First-principles data

mBJ gives LaHfNO2 (space group Pmma) an orientationally averaged effective hole mass (harmonic average) of 0.822 m_e.

SevenNet-l3i5 (machine-learned potential) predicts that GaAlAs$_{2}$ (space group Pmn2$_{1}$, no. 31) has an average volume per atom of 23.8 Å3/atom.

HSE06@PBE predicts that Ga$_{2}$AlN$_{3}$ (space group P3m1, no. 156) has a calculated band gap of 3.44 eV. Measurements on Ga2AlN3 (alloy, P63mc) find a band gap of 4.09 eV (film, photoluminescence peak).

DFT-PBEsol predicts that zinc-blende silicon carbide has an average volume per atom of 10.3 Å3/atom. Experimentally, SiC (F-43m) has a volume of 10.35 Å³/atom (diffraction).